Computed values

optB88-vdW gives Cd3Zn2Se4Te in Imm2 a volume of 28.5 Å³/atom.
r²SCAN predicts that rhombohedral LuScAl2O6 in R3 has a ⟨ε∞⟩ of 3.879, a directionally averaged long-wavelength refractive index of 1.970 and a birefringence n∥ − n⊥ relative to the optic axis of -0.054.
GGA-PBEsol predicts that Zn2STe in R3m (+3.6% shear strain between [0001] and [1-100]) (remark: without LO-TO splitting) has a maximum zone-center phonon frequency (no LO-TO splitting) of 322 cm⁻¹.
PET-MAD-S 1.6 (machine-learned potential) gives orthorhombic Sr2PtAl in Amm2 (remark: without LO-TO splitting) a maximum zone-center phonon frequency (no LO-TO splitting) of 295 cm⁻¹.
r²SCAN gives tetragonal SrHg2Mg2 in I4/mmm a frequency of the lowest Γ-point optical mode (negative values denote imaginary frequencies) of 49.48 cm⁻¹.
r²SCAN predicts that monoclinic Ag2In in C2/c has a volume of 18.9 Å³/atom.
SG4 predicts that orthorhombic LaAuZn2In in F222 has a D(E) averaged from about 0.4 eV below to about 0.4 eV above EF of 0.628 states/eV per atom.
vdW-DF2 gives Li2O in Pnma (-2.4% biaxial strain in the (001) plane) a calculated smallest direct gap of 5.502 eV.
HSE gives rhombohedral Y2GaTe in R-3m (keeping the La2GaTe lattice) a calculated E_gap of 0.00 eV.
r²SCAN gives orthorhombic CuIrSnS4 in Imma a density of 6.345 g/cm3, a mean distance to the closest neighbouring atom of 2.365 Å, a lattice constant a of 7.199 Å, a unit cell dimension b of 7.225 Å, a c-axis lattice parameter of 10.12 Å and a mean Sn-site bond distance (CN = 6) of 2.552 Å.
DD-r2SCANH gives α-PbO2-type GeO2 (+3.6% shear deformation between [001] and [010]) a calculated smallest direct gap of 5.279 eV. In experiments on unstrained GeO2 (rutile, P42/mnm), the optical gap is 5.35 eV (direct-allowed transition).
PET-OMAD-S (machine-learned potential) gives MgPd2Zn3 in P6/mmm a formation energy of -0.45 eV per atom.
r²SCAN predicts that orthorhombic La3Y3In3Mg2Al in Imm2 has a formation energy of -0.46 eV per atom.
GGA-PBEsol predicts that orthorhombic Zr3SnO8 in Immm has a compression modulus of 206 GPa.
PET-OMAD-S (machine-learned potential) gives RbMgAuSe2 in Cmme a formation energy of -0.92 eV per atom.
r²SCAN predicts that rhombohedral SrThCl6 in R-3 (remark: without LO-TO splitting) has a maximum zone-center phonon frequency (no LO-TO splitting) of 302 cm⁻¹.
HSE06+D3 predicts that tetragonal Cd4Cl3FAt4 in I-42m has a density of 6.616 g/cm3, a mean distance to the closest neighbouring atom of 2.732 Å, a lattice constant a of 6.152 Å, a c-axis lattice parameter of 18.77 Å and a first-shell ⟨d⟩ at the Cd site of 2.403 Å.
GGA-PBEsol gives rhombohedral ordered InP0.8Sb0.2 in R3m an elastic stiffness constant C44 of 24.15 GPa, a Poisson's ratio νH in the Hill approximation of 0.302, an empirical Vickers hardness estimate of 4.115 GPa, a vL (polycrystal) of 4.373 km/s, a transverse sound velocity vt of the polycrystalline aggregate of 2.329 km/s and a Debye temperature ΘD from the average sound velocity of 257.9 K.
LAK gives cubic Li2MgGa in Fm-3m a D(E) averaged from about 0.2 eV below to about 0.2 eV above EF of 0.275 states/eV per atom and a ⟨vF⟩ of 10.40 10⁵ m/s.
rVV10 predicts that In4Se3S in R3m (+1% uniaxial strain along [11-20], other dimensions held) has an E_strain of 0.574 meV per atom and a uniaxial stress (tension positive) of 0.613 GPa.
HSEsol predicts that AlN in F-43m (-3% uniaxial strain along [110]) has a calculated smallest direct gap of 5.613 eV, an E_strain of 10.44 meV per atom and a uniaxial stress (tension positive) of -11.09 GPa. Measurements on AlN (F-43m) find a smallest direct gap of 5.93 eV (film, spectroscopic ellipsometry).
HSE predicts that cubic NbRh2Zn in Fm-3m has a volume of 14.5 Å³/atom.
DD-r2SCANH+SOC gives monoclinic Rb2ThBr2I4 in C2/m a calculated smallest direct gap of 5.320 eV.
GGA-PBEsol predicts that tetragonal Sr2SeH2 in I4/mmm has a modulus of rigidity (Hill average) of 24.17 GPa, a VRH Young's modulus of 61.31 GPa, an elastic stiffness constant C11 of 103.9 GPa, an elastic stiffness constant C12 of 12.61 GPa and an elastic stiffness constant C13 of 22.34 GPa.
r²SCAN gives tetragonal Pb2Fe2OS2F2 in I4/mmm (keeping the Ba2Fe2OS2F2 lattice) (remark: doubtful: the run may have ended in a false, metastable or unconverged electronic or spin state) a D(E) averaged from about 0.2 eV below to about 0.2 eV above EF of 0.246 states/eV per atom and a spin polarization near EF of -100 %.
r²SCAN gives monoclinic Na4AuIBrCl in P2/m a highest Γ-point phonon frequency of the simulation cell of 197.3 cm⁻¹ and an energy of mixing ΔE_mix (reference states: Na4AuBr2Cl and Na4AuI2Cl, both in space group P2/m) of -1.665 meV per atom.
r2SCAN+rVV10 predicts that rhombohedral Mo2CrMn3 in R-3m (+1% equibiaxial strain in (0001)) has a volume of 12.4 Å³/atom.
PET-OMAD-S (machine-learned potential) gives monoclinic AlTaO4 in P2/c a modulus of rigidity (Hill average) of 100.9 GPa, a VRH Young's modulus of 261.8 GPa, a Poisson's ratio νH in the Hill approximation of 0.298, a vL (polycrystal) of 6.842 km/s, a transverse sound velocity vt of the polycrystalline aggregate of 3.672 km/s and a Debye temperature ΘD from the average sound velocity of 565.5 K.
HSE predicts that Cd3Zn2Te5 in R3m (-1.5% uniaxial strain along [11-20]) has an average Poisson strain of 0.450 %.
GGA-PBEsol predicts that Na2SrGeBr6 in R3 has a calculated E_gap of 3.56 eV.
HISS gives rhombohedral Ir2CuAl4 in R-3m (+1.5% shear deformation between [1-100] and [11-20]) a calculated E_gap of 0.00 eV.
GGA-PBEsol gives orthorhombic FrHO in Cmc21 a frequency of the lowest Γ-point optical mode (negative values denote imaginary frequencies) of 47.41 cm⁻¹, a ⟨ε∞⟩ of 3.416 and a directionally averaged long-wavelength refractive index of 1.848.